DFT results

barium scandium oxide (BaSc3O5) (space group Cmcm), (132) surface by DFT-r2SCAN => workfunction 2.40 eV
cesium sodium yttrium bromide (Cs2NaYBr6) (space group I4/m) by DFT-HSE06 => theoretical Eg^dir 5.51 eV
Ga2Cu2Li4Cs4Se5S3 (space group C2) by HSEsol => V/N 24.2 Å³ per atom
Ag14Sb12O37 (space group R3) by DFT (LDA) => B0 85 GPa
K2Ti4O9 (space group C2/m) by r2SCAN+rVV10 => B0 83 GPa
SnOs2Zr3YBaS (space group P4/nmm) by DFT-r2SCAN (remark: the magnetic order is undecided) => total magnetic moment per atom 0.03 μB/atom
rubidium palladium iodide (Rb8PdI6) (space group Pm-3m), (221) surface by r2SCAN+rVV10 => surface energy per unit area 0.21 J m⁻²
magnesium cobalt nickel phosphide (Mg2Co3Ni9P7) (space group P-6) by DFT-r2SCAN => V/N 11.7 Å³ per atom
intermetallic Sc2Ni2In (space group Cmmm) by DFT-r2SCAN => calculated density 6.16 g/cm^3, formation energy with respect to competing phases 6 meV/atom, crystal binding energy relative to isolated atoms 4.49 eV per atom, Fermi-level density of states 0.58 per eV per atom
zirconium tin oxide (Zr2SnO5) (space group P21/c) by DFT-HSE06 => total magnetic moment per atom 0.00 μB/atom
scandium gallium aluminum telluride (Sc2GaAlTe6) (space group P21/m) by DFT-r2SCAN => theoretical Eg^dir 1.06 eV
Zr2TlAsTe2 (space group P-3m1) by the RPA on formation and cohesion (on r2SCAN's orbitals) => cohesive energy in the random-phase approximation 4.52 eV per atom
ytterbium titanium oxide (YbTi8O6) (space group C2/m) by DFT-r2SCAN (remark: the magnetic order is undecided) => max. atomic moment 0.26 Bohr magnetons, volume magnetization μ0M 0.00 T, magnitude of the spin polarization at the Fermi level 0.00 %, FM stabilisation energy against the most favourable competing order -1 meV per magnetic atom
spinel cadmium gallate (space group Fd-3m) by DFT-HSE06 => theoretical Eg^dir 3.50 eV [expt.: band gap = 3.5 eV (powder, diffuse reflectance)]
orthorhombic BeSiN2 (space group Pna21) by r2SCAN, without spin-orbit coupling, over all directions => average electron effective mass 0.49 mₑ
SrO2 (space group I4/mmm), ion: Cu, by: interstitial, directions: 1 by a search for hops corrected in HSE06 (with a learned potential, which alone relaxed some or all structures) (remark: here with no correction for the supercell's size) => HSE06 diffusion barrier for interstitial copper along the most favourable path 0.04 eV
Hf2O9As2 (space group Cmce) by DFT-r2SCAN => calculated density 5.88 g/cm^3, formation energy with respect to competing phases 15 meV/atom, crystal binding energy relative to isolated atoms 5.86 eV per atom
ordered RhIn0.8Al0.2 (space group C2/m) by r2SCAN+rVV10 => total magnetic moment per atom 0.00 μB/atom
Rb11SbTe4 (space group I4/m), (211) surface by band alignment in G0W0 (on r2SCAN's bands) => G₀W₀ ionisation potential (IP) 2.93 eV
lanthanum aluminum phosphide (La2AlP3) (space group Pnma) by DFT-r2SCAN => V/N 23.6 Å³ per atom
TiNbO3(PO4) (space group P21) by DFT-r2SCAN => EST (electron) 0.17 eV, self-trapped electron level depth 1.07 eV
SbSeCl (space group P321) by r2SCAN+D4 => G-modulus 4 GPa, Young's modulus E 11 GPa
Al2SiO (space group R-3m), (10-11) surface by DFT-r2SCAN (remark: perhaps lowered by a distortion) => surface energy per unit area 0.40 J m⁻²
scandium titanium antimonide (ScTiSb) (space group I4/mmm) by r2SCAN+rVV10 => calculated density 5.70 g/cm^3, formation energy with respect to competing phases 12 meV/atom, crystal binding energy relative to isolated atoms 4.80 eV per atom, Fermi-level density of states 0.55 per eV per atom
Cs3LuH6 (space group P21/c) by DFT-HSE06 => theoretical energy gap 3.84 eV
Zn5In2Sn5N12 (space group Pc) by r2SCAN+rVV10 => V/N 13.7 Å³ per atom
YIn2O2 (space group R-3m) by DFT-r2SCAN => V/N 20.2 Å³ per atom
intermetallic Mg3In4 (space group Cmmm), (170) surface, slab: large by DFT-r2SCAN => r2SCAN-calculated chlorine adsorption energy ΔE_Cl -1.88 eV
Ag2PO3F (space group C2/c) by DFT-r2SCAN => total magnetic moment per atom 0.00 μB/atom
intermetallic Pd8Al11 (space group P3m1), He_i by DFT-r2SCAN => difference in total cell magnetic moment (with minus without one interstitial He atom) 0.00 Bohr magnetons
intermetallic VRu3Ir2 (space group Cmcm) by DFT-r2SCAN => majority-minus-minority spin polarisation of the current 0.00 %, minimum plasma frequency over all directions 3.83 eV, intraband plasma frequency maximised over crystal directions 4.77 eV, electron mean free path–resistivity product λρ_0 11.4 10⁻¹⁶ Ω m², ρλ figure of merit along the optimum axis 10.0 10⁻¹⁶ Ω m², resistivity × electron MFP, worst axis 15.7 10⁻¹⁶ Ω m²
tantalum antimonide (Ta2Sb) (space group P4/nmm) by DFT-r2SCAN => calculated density 12.40 g/cm^3, crystal binding energy relative to isolated atoms 6.27 eV per atom, Fermi-level density of states 0.37 per eV per atom